[DD-r2SCANH] TiP2S6 (Fdd2): computed band-gap energy = 2.8 eV
[HSE06] Cs2AgNbSe4 (I-4): computed band-gap energy = 1.8 eV
[GW (G0W0@r2SCAN)] LaYS₄ (#4), start: r²SCAN: computed band-gap energy = 1.4 eV
[HSE06] RbGeCl₃ (#11): computed band-gap energy = 4.6 eV [observed: optical gap 3.9 eV (powder, UV-visible absorption edge)]